AMSET without the carriers' screening of phonons (r2SCAN's bands fitted to HSE06's, with spin-orbit coupling) predicts that GaY3Te6 [Cmc21] (temperature: 900, bands: hse06, carriers: holes, doping: 19) has a mobility of holes at 900 K by AMSET of 8 cm²/(V s), a mobility of holes at 900 K by AMSET along the second-best axis of 5 cm²/(V s), a share of polar phonons in the pure crystal's scattering of holes at 900 K of 95 %, a rate at which polar phonons scatter holes in the pure crystal at 900 K of 262.3 per ps, a mobility with 10¹⁹ holes per cm³ at 900 K by AMSET of 7 cm²/(V s) and a conductivity with 10¹⁹ holes per cm³ at 900 K by AMSET of 11 S/cm. G0W0 with spin-orbit coupling predicts that Cd4Te3S [P3m1] has a calculated band gap of 1.07 eV. DFT-r2SCAN predicts that NbBa2O4 [I4/mmm] has a volume of 16.1 Å³ per atom. DFT-HSE06 predicts that Cd3HgSe4 [P63mc] has a calculated band gap of 1.12 eV. r2SCAN+U gives V3TaO6 [R3] a calculated least direct gap of 0.55 eV and a calculated band gap with spin-orbit coupling of 0.54 eV. DFT-r2SCAN predicts that weberite Sr2Sb2O7 has a volume of 13.6 Å³ per atom. r2SCAN+rVV10 predicts that SnCd4Ge2SiAs8 [P2] has an energy of formation of -0.15 eV per atom. DFT-r2SCAN gives the (21-31) surface of Si2B7P7 [R3m] (remark: may be polar) a surface energy of 1.91 J/m². r2SCAN+rVV10 gives Ca2HgAsP [Cmc21] an energy of formation of -1.01 eV per atom. DFT-r2SCAN predicts that AcSeS [Pnma] has a density of 6.97 g/cm³, an energy above competing phases of -15 meV/atom and a cohesive energy of 5.13 eV/atom. Boltzmann equation in PET-MAD, on a structure that the potential relaxed and DFT didn't gives NiBaO3 [P63/mmc] (temperature: 300, grain: 50) a mean lattice thermal conductivity in grains of 50 nm at 300 K by the Boltzmann equation in a learned potential of 11.92 W/(m K). DFT-r2SCAN gives pyrochlore Pt2Bi2O7 a density of 10.79 g/cm³, an energy above competing phases of 11 meV/atom and a cohesive energy of 4.23 eV/atom. DFT-r2SCAN gives ScAsO4 [Cmmm] a net moment of 0.00 μB per atom. DFT-r2SCAN predicts that Cu3CoZr4Si4As4 [P-42m] has a density of 6.63 g/cm³, a cohesive energy of 4.99 eV/atom and a states at Fermi level of 0.187 per eV per atom. DFT-r2SCAN predicts that a (100) slab of AuSb2 [Pa-3] has a work function of 4.56 eV. DFT-r2SCAN predicts that NaCl-type SnP has a states at Fermi level of 0.304 per eV per atom. r2SCAN+U gives V2Si2O7 [P-31m] a density of 3.32 g/cm³ and an energy above competing phases of 28 meV/atom. r2SCAN+rVV10 predicts that TaCu2TlTe4 [Ama2] has a volume of 29.4 Å³ per atom. Measurements on NbScO4 (P2/c) find a band gap of 4.8 eV (monoclinic wolframite-type, powder, UV-vis diffuse reflectance). DFT-HSE06 gives wolframite-type NbScO4 a calculated least direct gap of 5.17 eV and a calculated band gap with spin-orbit coupling of 5.13 eV. r2SCAN+rVV10 predicts that HgAg2GeTe4 [I-4] has a volume of 31.7 Å³ per atom. DFT-HSE06 predicts that CaB2O4 [Pbcn] has a static permittivity of 7.4. DFT-HSE06 gives 2H-VS2 [P63/mmc] a volume of 20.0 Å³ per atom. DFT-r2SCAN predicts that RbKCa2W2Re2O16 [P2] has a shear modulus of 22 GPa and a Young's modulus of 57 GPa. DFT-r2SCAN gives LiPt2Al4 [R-3m] a contrast of the reflectance between polarisations at 800 nm of 1 points.